Q: What does MACE-MPA-0 (machine-learned potential) give for Ta8Si3C (P422, tetragonal) (remark: without LO-TO splitting)?
A: The highest phonon wavenumber at q = 0 (without LO–TO splitting) is 408 cm^-1.

Q: What does MACE-MPA-0+D3(BJ) (machine-learned potential) give for C5N4 (R3c) (at 1.5 GPa) (remark: without LO-TO splitting)?
A: The highest phonon wavenumber at q = 0 (without LO–TO splitting) is 2323 cm^-1.

Task: estimate the r²SCAN result for SnZnSe2 (P63mc, hexagonal).
Answer: conduction-band effective mass 0.30 m₀

Task: estimate the PBEsol+DMFT result for hexagonal FeGe (P6/mmm, hexagonal) (uniaxial strain ∥ [1-100]: -1.2%).
Answer: long-time d-shell moment in the paramagnet (maximum over sites) 1.297 Bohr magnetons, largest instantaneous d-shell magnetic moment 2.051 Bohr magnetons and mass enhancement factor 2.888

Task: estimate the LDA result for GaAsTe2 (R-3m, rhombohedral).
Answer: optical reflectance for 589 nm light 83.82 %, index of refraction n for 589 nm light 1.989, absorption index k at 589 nm 6.344, index of refraction n for 193 nm light 1.815 and absorption index k at 193 nm 1.750

Task: estimate the PET-OMat-S (machine-learned potential) result for Zn2Si2PAs3 (C2, monoclinic).
Answer: volume 21.5 Å³ per atom

Task: estimate the HSE06 result for ScNiAs (F-43m, cubic) (in the ScPdAs lattice).
Answer: theoretical minimum direct energy gap 1.241 eV and maximum local spin moment 0.000 Bohr magnetons

Task: estimate the LDA result for Cd2Zn3S3Te2 (R3m, rhombohedral).
Answer: theoretical energy band gap 0.00 eV

Q: What does PBEsol give for rock salt YN (remark: without LO-TO splitting)?
A: The highest phonon wavenumber at q = 0 (without LO–TO splitting) is 185 cm^-1.

Q: What does PET-OMat-S+D3(BJ) (machine-learned potential) give for CdHg2S2Se (C2)?
A: The volume is 24.0 Å³ per atom.

Q: What does r2SCAN+rVV10 give for CoBi2O6 (P-31m, trigonal)?
A: The volume is 12.4 Å³ per atom.

Task: estimate the PBEsol result for Mg2NiAu (Fm-3m, cubic) (in the Mg2NiCu lattice).
Answer: density of states N(E) averaged over approximately EF ± 0.2 eV 0.393 states/eV per atom, Fermi-surface average of vF 8.563 10⁵ m/s and maximum local spin moment 0.000 Bohr magnetons

Task: estimate the PET-MAD-S 1.6 (machine-learned potential) result for Ba3SrLi3AgAs4 (Cm).
Answer: polycrystalline transverse sound velocity 2.538 km/s and elastic-constant Debye temperature TD 279.7 K

Task: estimate the r²SCAN result for HfTiNbAu (P4mm, tetragonal).
Answer: a-axis length 3.345 Å, lattice parameter c 6.528 Å, ρ_calc 11.74 g/cc and avg. NN distance rNN 2.843 Å

Q: What does PET-OMAD-S (machine-learned potential) give for GeHfO3 (R3m)?
A: The bulk modulus K is 126 GPa.

Task: estimate the PBEsol result for Li2SiO3 (Cmc21).
Answer: volume 9.8 Å³ per atom
In the lab, it shows a volume of 9.83 Å³/atom (298 K, diffraction).

Task: estimate the HSE06 result for Be2STe (I-42d, tetragonal).
Answer: theoretical minimum direct energy gap 2.990 eV

Q: What does DD-r2SCANH give for Ca4ZnCdAs4 (Cm, monoclinic)?
A: The theoretical energy band gap is 1.83 eV.

Q: What does mBEEF give for YTi2Ru3 (P4/mmm, tetragonal)?
A: The E_f is -0.65 eV/atom.

Task: estimate the vdW-DF2 result for IrAlF6 (R-3).
Answer: bulk modulus K 54 GPa

Task: estimate the HSE06+BSE result for MgS (P42/mnm, tetragonal).
Answer: real part of the complex refractive index at 589 nm with excitonic effects 2.220
In the lab, MgS (Fm-3m) shows a refractive index of 2.271 (at 589 nm, 298 K).

Q: What does LDA give for AgAlGeS4 (I-4, tetragonal)?
A: The E_f is -0.69 eV/atom.

Task: estimate the r²SCAN result for Rh3PtB4 (C222, orthorhombic).
Answer: average nearest-neighbor distance around Rh (CN = 4) 2.113 Å

Q: What does HSE06 give for B2 PdCu (Pm-3m, cubic) (-1.5% isotropic strain within the (111) plane)?
A: The lowest optical phonon frequency at Γ (imaginary shown as negative) is 201.1 cm^-1.